Simulation summary

Crystal, Symmetry, System, Method, Remark, Result, observed
rubidium tantalate, No. 160, -, DFT-r2SCAN, -, ΔEf -2.84 eV atom⁻¹, -
ordered Hg0.2Cd0.8Te, No. 82, -, r²SCAN+rVV10, -, bulk elastic modulus 43 GPa, -
KGe3As3, No. 62, -, r²SCANh, -, calculated Eg^dir 1.77 eV; calculated E_gap with SO coupling 1.72 eV; mass density 4.25 g cm⁻³; energy above the convex hull of competing phases 21 meV atom⁻¹, -
Bi3SbTe2, No. 15, (110) facet, DFT-r2SCAN, -, r2SCAN-calculated energy of nondissociative adsorption of H2O -0.28 eV, -
Ti2HgN, P63/mmc, (10-11) surface, DFT-PBEsol, -, specific surface energy 1.90 J m-2, -
Zr6O2N, No. 58, (011) facet, DFT-r2SCAN, -, specific surface energy 1.73 J m-2, -
SrGa2Br6, No. 84, -, DFT-r2SCAN, -, magnetic moment per atom 0.00 Bohr magnetons per atom, -
stannite Cu2CdGeTe4, -, (110) facet, DFT-r2SCAN, "on (110), next to Cu", dissociative adsorption barrier of gas-phase H2 (r2SCAN) 0.6 eV; dissociation barrier of adsorbed H2 (r2SCAN) 0.79 eV; r²SCAN transition state energy for dissociative chemisorption of H2 0.60 eV, -
pucherite (bismuth vanadate), -, -, DFT-HSE06, -, calculated electronic band gap 3.73 eV, -
CaBe2N2, No. 164, (10-11) facet, DFT-r2SCAN, -, specific surface energy 0.63 J m-2, -
Fe4Ni5, No. 123, (101) facet, DFT-r2SCAN, -, specific surface energy 2.68 J m-2, -
AgAlSiSe4, I-4, (001) surface, r²SCAN+rVV10, -, specific surface energy 0.69 J m-2, -
ScSe3, No. 63, -, optB86b-vdW, -, E_exf 26.8 meV Å⁻², -
Ta2MoIr, No. 225, -, DFT-r2SCAN, -, ΔEf -0.45 eV atom⁻¹, -
Sr3Zr4Ge(AsO4)8, No. 8, -, r²SCANh, -, V/N 15.4 Å^3/atom, -
Ag2MgGeTe4, I-42m, -, DFT-r2SCAN, -, V/N 31.9 Å^3/atom, -
Mn3Fe2Ge3, P63/mcm, "(0001) surface, slab: large", DFT-r2SCAN, -, energy of hydrogen adsorption with the regularized-restored SCAN (r²SCAN) functional -0.49 eV, -
Mn6Ni16As7, Fm-3m, (111) surface, DFT-r2SCAN, -, specific surface energy 1.36 J m-2, -
CuAu-I ordered In0.5Ga0.5As, No. 115, Fe_In defect, "r²SCAN+rVV10, against HSE06's band edges", -, acceptor ionization energy ΔEA from the valence band edge 0.52 eV; deepest defect level measured from the nearest band edge 0.19 eV; photon energy ħω_max at the maximum of the defect emission band 0.45 eV; classical carrier capture barrier ΔEb 0.79 eV, -
HgInGaS4, I-4, -, r²SCAN+rVV10, -, mass density 5.02 g cm⁻³; energy above the convex hull of competing phases 28 meV atom⁻¹; cohesive energy 3.31 eV atom⁻¹, -
Cd8Zn3IrTe12, P1, -, r²SCAN+rVV10, -, ΔEf -0.39 eV atom⁻¹, -
TiTa3C4, No. 221, -, DFT-r2SCAN, -, ΔEf -0.81 eV atom⁻¹, -
infinite-layer LaNiO2, -, -, DFT-r2SCAN, -, ΔEf -2.45 eV atom⁻¹, -
Sc3GeN2, No. 194, -, DFT-r2SCAN, -, specific surface energy of the easiest face in its most favourable termination 1.38 J m-2; WF of the most easily formed facet in its most stable termination 2.94 eV, -
A7 antimony, -, (11-20) facet, DFT-r2SCAN, -, r2SCAN-calculated energy of nondissociative adsorption of H2O -0.16 eV, -
Ti2Ni2Ga, No. 136, -, DFT-r2SCAN, -, V/N 13.6 Å^3/atom, -
BiMnVO5, No. 2, (100) facet, the study of adsorption in HSE06+D4 (starting from r²SCAN's structures), -, adsorption energy E_ads of OH calculated using HSE06 with the D4 dispersion correction 0.49 eV, -
Sc5Cu2Sb, I4/mcm, -, DFT-PBEsol, -, mean energy for a set of vacant lattice sites 1.62 eV, -
ordered Al2Ge0.125Si0.875Se, No. 82, -, r²SCANh, -, magnetic moment per atom 0.00 Bohr magnetons per atom, -
Rb2InGe4As7, No. 8, -, DFT-HSE06, -, calculated electronic band gap 0.00 eV, -
1T'-tantalum ditelluride, -, -, r²SCAN+rVV10, -, E_exf 27.2 meV Å⁻²; exfoliation energy without dispersion correction 8.6 meV Å⁻², -
Ba3(PO4)2, R-3m, no spin, DFT-r2SCAN, -, V/N 14.7 Å^3/atom, Ba3(PO4)2 (R-3m): volume 14.54 Å³/atom (diffraction)